Calculated properties

formula; space group; case; functional; remark; result; lab value
AlGa; P4/mmm; at 8 GPa; DFT-LDA; -; mean Fermi velocity 15.67 10⁵ m/s; -
YAl3O6; C2/m, no. 12; -; DFT (PBE); -; mean distance from the Y site to its 4 nearest neighbours 2.231 Å; -
SrCu4As2; R-3m; -2% biaxial strain in the (0001) plane; r2SCAN meta-GGA; -; volume 16.4 Å³ per atom; unstrained SrCu4As2 (R-3m): volume 17.08 Å³/atom (diffraction)
Fe3Pt2Ni; P4/mmm, no. 123; -; r2SCAN meta-GGA; not the ground state; "density of states within about 0.2 eV of the Fermi level 0.892 states/eV per atom; spin polarisation near the Fermi level -71.39 %; largest spin moment on one atom 3.250 μB"; -
ordered W0.5Mo0.5; Imma, no. 74; under uniaxial strain of +2.4% in the [010] direction; DFT (PBEsol); -; volume 15.7 Å³ per atom; -
LiCu7O4; P2/m, no. 10; -; MACE-MPA-0+D3(BJ) (machine-learned potential); -; lowest optical phonon at the zone centre (negative if imaginary) 51.55 cm⁻¹; -
LiBiPb2O6; R3; -; PET-MAD-S 1.6 (machine-learned potential); -; volume 14.0 Å³ per atom; -
AgCuPdIn; F-43m, no. 216; -; r2SCAN+rVV10; -; lowest optical phonon at the zone centre (negative if imaginary) 121.0 cm⁻¹; -
LaAgO2; R-3m, no. 166; pressure: 2.5 GPa; DFT (PBEsol); without LO-TO splitting; highest zone-center phonon frequency 598 cm⁻¹; -
antifluorite lithium telluride; Fm-3m, no. 225; -; r2SCAN meta-GGA; -; volume 22.9 Å³ per atom; volume 22.93 Å³/atom (diffraction)
TaWC; P3m1, no. 156; -; SevenNet-l3i5 (machine-learned potential); -; "elastic constant C44 94.36 GPa; Poisson's ratio (Hill average) 0.342; longitudinal speed of sound in a polycrystal 4.586 km/s; transverse speed of sound in a polycrystal 2.247 km/s; elastic Debye temperature 315.2 K"; -
ordered Cd0.5Zn0.5Se; P-4m2, no. 115; -; r2SCAN+D3(BJ)-ATM; -; volume 25.3 Å³ per atom; -